Calculated properties

EAM (force field) run on Ti5Co6Cu [Immm, orthorhombic] (remark: doubtful: it relaxed to a cell whose proportions differ from the given one's by over 8%) finished: V/N = 14 Å³/atom
r²SCAN run on GaSbS2 [R-3m, rhombohedral] finished: V/N = 22 Å³/atom
HSE06+D3 run on CdI2-type SiS2 [P-3m1] finished: V/N = 18 Å³/atom [observed: SiS2 (I-42d): volume = 21.34 Å³/atom (diffraction)]
r2SCAN+D4 run on B5N4P [I-4, tetragonal] finished: V/N = 7 Å³/atom
GGA-PBEsol run on CoTe2 [C2/m, monoclinic] finished: V/N = 21 Å³/atom [observed: CoTe2 (Pnnm): volume = 21.60 Å³/atom (diffraction)]
HSE run on Sr4Pt2Cd6Al5Ga3 [Fmm2] finished: V/N = 23 Å³/atom
optB88-vdW run on ordered ZrSe0.5S0.5 [Pc, monoclinic] finished: V/N = 19 Å³/atom
PET-MAD-S 1.6 (machine-learned potential) run on CrP2 [C2/m, monoclinic] finished: V/N = 13 Å³/atom
HSE run on KNaTl2O2 [Cm] finished: V/N = 23 Å³/atom
GGA-PBEsol run on Ag4Cl2IBr [I-4] finished: V/N = 28 Å³/atom
SevenNet-0 (machine-learned potential) run on alpha-PbO2-type SnO2 finished: V/N = 12 Å³/atom [observed: SnO2 (P42/mnm): volume = 11.97 Å³/atom (diffraction)]
GGA-PBEsol run on PbZn3SSe3 [Pmm2, orthorhombic] finished: V/N = 25 Å³/atom
GGA-PBEsol run on BaSbAs2 [C2/m] finished: V/N = 29 Å³/atom
HSE run on Pd4NiPt4 [I4/mmm, tetragonal] (remark: doubtful) finished: V/N = 15 Å³/atom
r²SCAN run on Co3PtAl4 [Im-3m, cubic] finished: V/N = 12 Å³/atom
r²SCAN run on PbSnPo2 [R-3m, rhombohedral] finished: V/N = 36 Å³/atom
r2SCAN+D3(BJ)-ATM run on Mg3La4Sc [P4/mmm, tetragonal] finished: V/N = 31 Å³/atom
GGA-PBEsol run on Pb5S4Te [Immm] finished: V/N = 27 Å³/atom
r²SCAN run on ordered Si0.5Ge0.5 [Cm, monoclinic] finished: V/N = 21 Å³/atom
GGA-PBEsol run on RbCdSbBr3Cl3 [P1] finished: V/N = 34 Å³/atom
r2SCAN+SOC run on Ta2Mo2CN [P-3m1] finished: V/N = 13 Å³/atom
HSE run on FeCo2PdB4 [P-1, triclinic] finished: V/N = 8 Å³/atom
GGA-PBEsol run on Sc5HfAg4 [P4/mmm, tetragonal] finished: V/N = 20 Å³/atom
PET-OMat-S (machine-learned potential) run on Sc2Ga3AlN6 [Cmmm, orthorhombic] finished: V/N = 10 Å³/atom